First-principles data

Formula & Space group & System & Theory & Remark & Result & measured \\
\hline
marcasite-type RuSb2 & Pnnm & - & MACE-MPA-0 (machine-learned potential) & - & average volume per atom 22 A^3/atom & volume 21.05 Å³/atom (diffraction) \\
CuHg$_{2}$AlSeS$_{3}$ & Cm & - & DFT (PBEsol) & - & bulk modulus 69 GPa & - \\
zincblende Si$_{0.5}$Ge$_{0.5}$ & F$\bar{4}$3m & - & PBEsol on HSE06 bands + spin-orbit coupling & - & directionally averaged electron mobility at 300 K 938.7 cm² V⁻¹ s⁻¹; mean mobility of electrons parallel to the strained plane at T = 300 K 938.7 cm² V⁻¹ s⁻¹; electron drift mobility at 300 K, perpendicular to the strain plane 938.7 cm² V⁻¹ s⁻¹; μ$_{h}$ (300 K, directional average) 1426 cm² V⁻¹ s⁻¹; ⟨μ$_{h}$⟩ in the strained plane (300 K) 1426 cm² V⁻¹ s⁻¹; hole mobility perpendicular to the strained plane at 300 K 1426 cm² V⁻¹ s⁻¹ & - \\
HgInSe & P$\bar{6}$m2 & in the unit cell of HgAlSe & MVS & - & DOS within ~0.2 eV of E$_{F}$ 0.176 states/eV per atom & - \\
SrCaNCl & R$\bar{3}$m & - & r2SCAN+D4 & without LO-TO splitting & highest phonon wavenumber at q = 0 (without LO–TO splitting) 491 cm^-1 & - \\
ZrNiCuZn & F$\bar{4}$3m & in the unit cell of TiNiCuZn & HISS & - & near-E$_{F}$ spin polarization -3.00 %; largest atomic spin magnetic moment 0.157 μB & - \\
Sr2SnS4 & Ama2 & - & MACE-MPA-0 (machine-learned potential) & - & average volume per atom 28 A^3/atom & volume 26.61 Å³/atom (diffraction) \\
SrIrZn$_{2}$ & R3m & - & HSE12s & - & bulk modulus 63 GPa & - \\
MgLi$_{2}$TiSe$_{4}$ & I$\bar{4}$ & - & DFT (PBEsol) & - & θ$_{D}$^el 194.8 K & - \\
alpha-tungsten diphosphide & - & under biaxial strain of +3% in the (100) plane, other dimensions fixed & r2SCAN meta-GGA & - & mean nearest-neighbour (NN) spacing 2.420 Å; shortest bond length from P to its first coordination sphere 2.221 Å; distance from phosphorus to the furthest atom in its first coordination sphere 2.798 Å & - \\
CuZnScSe$_{3}$ & Cm & - & r2SCAN meta-GGA & - & wavenumber of the lowest-lying optical phonon at the Brillouin zone centre (negative if imaginary) 48.33 cm^-1 & - \\
Al$_{3}$BN$_{2}$P$_{2}$ & P$\bar{4}$m2 & +1.6% isotropic strain within the (001) plane & HISS & - & calculated smallest direct gap 1.748 eV; energy relative to the unstrained structure 5.050 meV/atom; average of the two in-plane principal stresses (tension taken as positive) 3.914 GPa & - \\
In$_{3}$GaAs$_{3}$Sb & Cm & - & r2SCAN meta-GGA & - & average distance from As to its 4 nearest neighbors 2.625 Å & - \\
LuBrI$_{2}$ & P2$_{1}$/m & +1.5% isotropic strain within the (010) plane & rVV10 & without LO-TO splitting & highest phonon wavenumber at q = 0 (without LO–TO splitting) 156 cm^-1 & - \\
CF$_{5}$NS$_{2}$ & P$\bar{1}$ & - & HSE06+D3(BJ) & - & calculated smallest direct gap 4.754 eV & - \\
B2 ZnMn & - & in the unit cell of TaMn & r2SCAN+SOC & - & net magnetization 1.9 μB per atom & - \\
Cs$_{2}$AgBr & R3m & - & HSE06 hybrid DFT & - & calculated bandgap energy 1.8 eV & - \\
Mg2ZrO4 & C2/m & - & PBEsol+U & - & wavenumber of the lowest-lying optical phonon at the Brillouin zone centre (negative if imaginary) 149.8 cm^-1 & - \\
Cd2Hg2ZnS5 & Imm2 & - & AM05+U & - & electron band mass 0.07 mₑ & - \\
Ba3MoO6 & C2/m & - & DFT (PBEsol) & without LO-TO splitting & highest phonon wavenumber at q = 0 (without LO–TO splitting) 747 cm^-1 & - \\
Na$_{3}$LuO$_{3}$ & Pm$\bar{3}$m & - & DFT (PBEsol) & - & electron band mass 0.34 mₑ & - \\
PbTi$_{2}$O$_{5}$ & Pmmn & at p = 1.5 GPa & evGW0@PBEsol & - & calculated smallest direct gap 4.954 eV & - \\
KGaH & R$\bar{3}$m & - & MACE-MPA-0 (machine-learned potential) & - & bulk modulus 20 GPa & - \\
AlNbO$_{4}$ (aluminum niobate) & Pnc2 & - & HSE06 hybrid DFT & without LO-TO splitting & highest phonon wavenumber at q = 0 (without LO–TO splitting) 897 cm^-1 & - \\